Simulation summary

Crystal	Symmetry	Theory	Remark	Formation energy [eV/atom]	observed
tellurium(IV) oxide (TeO2)	P43212, No. 96	PBE	-	-0.77	formation enthalpy -322.7 kJ/mol
CNb4S3	P3m1, No. 156	PET-MAD-S 1.6 (machine-learned potential)	-	-0.87	-
Cd3MgO8Sn2	Pm, No. 6	PBEsol	-	-1.63	-
magnesium metasilicate (MgSiO3)	C2/m, No. 12	PBEsol	-	-2.71	MgSiO3 (enstatite (orthorhombic), Pbca): formation enthalpy -1546.8 kJ/mol (298.15 K)
defect pyrochlore AgO3Sb	-	MACE-MPA-0 (machine-learned potential)	-	-1.18	-
As2O8SiTe	Pm, No. 6	rev-vdW-DF2	-	-1.48	-
Hf2N5Zr3	I4/mmm, No. 139	MACE-MPA-0 (machine-learned potential)	-	-1.77	-
Sn4Se5Te3	Cm	r²SCAN+rVV10	doubtful: it includes the strain energy of another functional's geometry	-0.14	-
AlCuTi2	Pmmm, No. 47	revTPSS	doubtful: it includes the strain energy of another functional's geometry	-0.22	-
AlBN2	P3m1	r2SCAN	doubtful: it includes the strain energy of another functional's geometry	-0.55	-
As2BaPt2Sr	P-3m1, No. 164	PBE	-	-0.97	-
GaInLu2O6	P-6m2, No. 187	r2SCAN	-	-2.88	-
indium(II) selenide (InSe)	I4/mcm, No. 140	PET-OMAD-S (machine-learned potential)	-	-0.42	InSe (phase not stated): formation enthalpy -120 kJ/mol, or -0.622 eV/atom
AuCNS	P63mc	PBE	-	0.42	-
L10 IrNb	-	r2SCAN	-	-0.59	-
Co3Mn	C2/m, No. 12	PBEsol	doubtful: it includes the strain energy of another functional's geometry	0.10	-